Computed values

crystal, symmetry, case, lab value, theory, remark, result
Y₄P₃Bi, Pm-3m, -, -, r2SCAN, -, average volume per atom 25.2 Å³/atom
CuF₃, C2/m, "2D slab, 1 layer", -, rVV10, -, energy of cleavage 0.23 J/m2
Fe3B2, P4/mbm, "(101) surface, 5.0 Å film", -, PBEsol, -, specific surface energy 3.21 J/m2
Fe₅Si, P4/mmm, -, -, HSE06, doubtful: it includes the strain energy of another functional's geometry, ΔHf -0.06 eV/atom
TiCl₂, Fmm2, "2D slab, 1 layer", -, LDA, -, IP 4.42 eV
Ni₆BSn₂, Fm-3m, -, -, PBEsol, -, average volume per atom 11.8 Å³/atom
AuInBi, C2/m, "tin atom occupying a bismuth lattice site, 1 in 8", -, r2SCAN, -, lattice parameter a 7.914 Å; unit-cell edge length b 4.570 Å; unit-cell edge length c 9.122 Å; avg. dopant–NN distance (3 neighbors) 2.874 Å; volume change per atom -0.556 %
AlB2-type ScB2, P6/mmm, -, -, r2SCAN+SOC, -, density of electronic states g(E) within roughly 0.4 eV on either side of the Fermi level 0.273 states/eV per atom
L21 MnPd₂Sn, -, "(1 1 0) surface, 8.9 Å film", -, PBEsol+DMFT, -, theoretical energy band gap 0.00 eV
ScCr₂Te₄, C2/m, "(0 0 1) surface, 18.4 Å film", -, r2SCAN, doubtful: it includes the strain energy of another functional's geometry, specific surface energy 0.84 J/m2
Mg₂Pb₂SnS₅, C2/m, "sodium atom occupying a magnesium lattice site, 1 in 6", -, HSE06, -, theoretical largest eigenvalue gap in the neighborhood of the Fermi level 0.646 eV; theoretical HOMO-LUMO gap 0.000 eV
MgScCu₂, Fm-3m, "tin atom occupying a magnesium lattice site, 1 in 8", -, PBEsol+SOC, -, energy of substitution -0.96 eV
InGaAl₂P₂Sb₂, Cm, "(0 1 0) surface, 10.4 Å film", -, PBEsol+D3(BJ), -, conduction band minimum below the vacuum level 3.78 eV
Cd₅SeTe₄, I-4, -, -, PBEsol, -, average volume per atom 32.9 Å³/atom
CsCuBr3, I4/mmm, "(100) surface, 14.6 Å film", "bulk CsCuBr3 (orthorhombic, face-sharing octahedral dimers, C2221): band gap = 1.8 eV (powder, 300 K, diffuse reflectance UV-Vis)", LDA, doubtful: the gap is so narrow that the bands may be crossed or inverted, theoretical energy band gap 0.06 eV
Zr₃RuZn₂, P4/mmm, -, -, HSE06, -, theoretical energy band gap 0.00 eV
Na₂SrCoO₄, I-4, "(1 0 0) surface, 5.7 Å film", -, PET-OMat-S+D3(BJ) (machine-learned potential), -, specific surface energy 0.88 J/m2
SnGe₉, Cm, -, -, r2SCAN, -, density of electronic states g(E) within roughly 0.4 eV on either side of the Fermi level 0.027 states/eV per atom
RbSbO₂, C2/c, "neutral copper at an interstitial site, 32-atom cell", -, r2SCAN+D4, -, net spin magnetic moment per cell 1 μ_B; maximum local spin moment 0.056 μ_B
Pt₂B, P6₃/mmc, "lithium atom occupying a platinum lattice site, 1 in 16", -, PBEsol, -, energy of substitution -0.70 eV
Ta₂AgF₁₂, P-1, "oxygen atom occupying a fluorine lattice site (site 4 of 6), 1 in 24", -, r2SCAN+D3(BJ), -, lattice parameter a 5.055 Å; unit-cell edge length b 5.427 Å; unit-cell edge length c 8.815 Å; avg. dopant–NN distance (2 neighbors) 1.940 Å; volume change per atom -1.285 %
ScAuIn, P-6m2, -, -, r2SCAN, -, average volume per atom 20.6 Å³/atom
Ca₂Ni₁₂P₇, P-6, "strontium atom occupying a calcium lattice site (15-fold site), 1 in 4", -, optB88-vdW, doubtful: it includes the strain energy of another functional's geometry, energy of substitution 0.62 eV
TiCoNi₂Al₂, Cmmm, "(0 1 0) surface, 12.4 Å film", -, vdW-DF2, doubtful: it includes the strain energy of another functional's geometry, specific surface energy 1.06 J/m2
Pt₄Ni₃Al₂, C2/m, "cobalt atom occupying a platinum lattice site (next to 4 Al, 4 Ni and 4 Pt), 1 in 16", -, PBEsol, -, density of electronic states g(E) within roughly 0.4 eV on either side of the Fermi level 0.957 states/eV per atom; spin polarisation of the electronic states near the Fermi level -17.48 %; net spin magnetic moment per cell 4.05 μ_B; maximum local spin moment 1.414 μ_B
Ta₂WB₂, P4/mbm, -, -, PBEsol, -, density of electronic states g(E) within roughly 0.2 eV on either side of the Fermi level 0.225 states/eV per atom; Voigt–Reuss–Hill shear modulus 220.1 GPa; aggregate Young's modulus Y (VRH) 533.0 GPa; C11 620.3 GPa; C12 133.6 GPa; C13 179.8 GPa
Ta₅WMo₆, Immm, "(0 0 1) surface, 13.5 Å film", -, HISS, -, workfunction 4.73 eV
Ta10W, C2/m, -, -, PBEsol, -, average volume per atom 17.4 Å³/atom
Sc4SnBiN2, P-6m2, "(11-20) surface, 5.0 Å film", -, r2SCAN, -, density of electronic states g(E) within roughly 0.2 eV on either side of the Fermi level 0.859 states/eV per atom
Fe₆Pt₂PdNi, P4mm, -, -, v2-sregTM, -, density of electronic states g(E) within roughly 0.4 eV on either side of the Fermi level 0.774 states/eV per atom; spin polarisation of the electronic states near the Fermi level -53.89 %; maximum local spin moment 3.053 μ_B
Au4In3Sb, Pmm2, "Hg substituting for Au (next to 2 Au, 3 In and 4 Sb), 25% Hg", -, r2SCAN+SOC, -, density of electronic states g(E) within roughly 0.4 eV on either side of the Fermi level 0.362 states/eV per atom
FrRbMnF₆, F-43m, "(1 1 0) surface, 6.3 Å film", -, HSE06, -, specific surface energy 0.11 J/m2